Simulation summary

crystal & symmetry & system & measured & method & remark & result \\
\hline
Hf$_3$ZrCN$_3$ & Immm & - & - & r2SCAN+SOC & - & ΔH$_f$ -1.75 eV atom⁻¹ \\
Au$_3$Sn$_6$Bi$_2$Sb & C2/m & - & - & r2SCAN & - & atomic volume 26.5 Å3/atom \\
HgAl$_2$SnBr$_4$ & C2/m & - & - & HSE06 & - & theoretical E$_{gap}$ 0.00 eV \\
stannite Cu$_2$ZnGeSe$_4$ & - & -1% biaxial strain in the (001) plane & unstrained Cu2ZnGeSe4 (I-42m): volume = 21.73 Å³/atom (diffraction) & HISS & - & atomic volume 21.6 Å3/atom \\
BaAu$_3$Ga$_2$ & P6/mmm & on the lattice of BaPd3Ga2 & - & HSE06 & - & lowest optical phonon frequency at Γ (imaginary shown as negative) 48.80 1/cm \\
NiAl$_3$ & C2/m & +2% uniaxial strain along [100] & - & HSE06 & doubtful: it relaxed to a cell whose proportions differ from the given one's by over 8%; without LO-TO splitting & highest optical phonon frequency at Γ 397 1/cm \\
Al3NAs2 & I-4m2 & at 4 GPa & - & AK13 & - & theoretical minimum vertical band gap 1.086 eV \\
Al$_5$P$_2$As$_2$Sb & R3m & - & - & PET-MAD-S 1.6 (machine-learned potential) & - & bulk elastic modulus 67 GPa \\